| Compound | Symmetry | System | Theory | Remark | Result | observed |
|---|---|---|---|---|---|---|
| triclinic C6H6In2F2O4 | #2 | - | r2SCAN+D3(BJ) | doubtful | hole effective mass (harmonic mean over directions) 3.410 m0 | - |
| tetragonal FeNiCu2 | #119 | fixed FePtCu2 cell | HSEsol | - | net magnetic moment μ 1.0 μB/atom | - |
| Cd2HgSe3 | Imm2 | - | DFT-HSE06 | - | theoretical smallest direct gap 0.920 eV | - |
| cubic Ta3Ni | #223 | - | EAM (force field) | without LO-TO splitting | highest Γ-point phonon frequency 242 cm^-1 | - |
| monoclinic TaMo6Cr | #12 | chemically ordered, C2/m | DFT-r2SCAN | - | ΔHf 0.0 eV atom⁻¹ | - |
| rhombohedral HfW2C2 | #166 | - | DFT-PBEsol | - | average DOS within approximately ±0.2 eV of the Fermi level 0.438 states/eV per atom | - |
| tetragonal Mg2CdZn2S5 | #119 | - | DFT-r2SCAN | - | cell volume per atom 22 Å³/atom | - |
| monoclinic Pb6S2SeTe3 | #12 | - | SevenNet-0 (machine-learned potential) | - | ΔHf -0.5 eV atom⁻¹ | - |
| monoclinic CrPb | #4 | - | DFT-PBEsol | - | cell volume per atom 20 Å³/atom | - |
| orthorhombic PdAgCuS4 | #74 | at a pressure of 1.5 GPa | DFT-PBEsol | - | cell volume per atom 18 Å³/atom | - |
| tetragonal MgCdO2 | #123 | - | DFT-r2SCAN | - | ΔHf -2.0 eV atom⁻¹ | - |
| tetragonal V4AlSn | #97 | - | MS1 | - | cell volume per atom 16 Å³/atom | - |
| tetragonal Gd2BiO2 | #139 | +3% shear, axes [100] and [001] | DFT-PBEsol | - | average nearest-neighbor distance 2.489 Å; d_min(Bi–first shell) 3.483 Å; first-shell Bi bond distance (max.) 3.940 Å | - |
| orthorhombic B3AlSb3As | #25 | - | vdW-DF-cx | - | average DOS within approximately ±0.2 eV of the Fermi level 0.032 states/eV per atom | - |
| monoclinic MnFe6 | #12 | +3% strain along the [010] axis, no transverse cell relaxation | DFT-HSE06 | not the ground state; doubtful: it relaxed to a cell whose proportions differ from the given one's by over 8% | average DOS within approximately ±0.2 eV of the Fermi level 0.412 states/eV per atom; spin polarization near the Fermi level -47.46 %; largest on-site spin moment 4.001 μ_B; total energy per atom referenced to zero strain 11.04 meV/atom; uniaxial stress (tension positive) 8.313 GPa | - |
| monoclinic C16H11BrO | #14 | at a pressure of 1 GPa | r2SCAN+rVV10 | - | cell volume per atom 10 Å³/atom | C16H11BrO (P21/c) at ambient pressure: volume 10.64 Å³/atom (153 K, diffraction) |
| orthorhombic MgSc2Te4 | #40 | - | DFT-r2SCAN | - | cell volume per atom 37 Å³/atom | - |
| hexagonal AlB2As3 | #186 | - | HSEsol | - | theoretical energy band gap 0.8 eV | - |
| orthorhombic PtNO2F6 | #65 | - | r2SCAN+D3(BJ) | - | first-shell F bond distance (max.) 1.911 Å | - |
| orthorhombic B7N3P3As | #44 | - | DFT-HSE06 | - | theoretical energy band gap 1.2 eV | - |
| Ca2Ta2Ni11Pd | I4/mmm | - | DFT-r2SCAN | - | cell volume per atom 13 Å³/atom | - |
| orthorhombic Ga3Al4N3As4 | #44 | - | OFR2 | doubtful: it includes the strain energy of another functional's geometry | ΔHf -0.4 eV atom⁻¹ | - |
| monoclinic In2Se | #12 | - | DFT-PBEsol | - | theoretical density 6.454 g/cm^3; average nearest-neighbor distance 2.832 Å; a-axis lattice constant 12.81 Å; unit cell dimension b 4.139 Å; c lattice constant 6.337 Å; conventional unit cell angle β 109.0 deg | In2Se (phase not stated): density 6.17 g/cm³ |
| rhombohedral Y2IrPd3 | #166 | - | DFT-PBEsol | - | ΔHf -0.8 eV atom⁻¹ | - |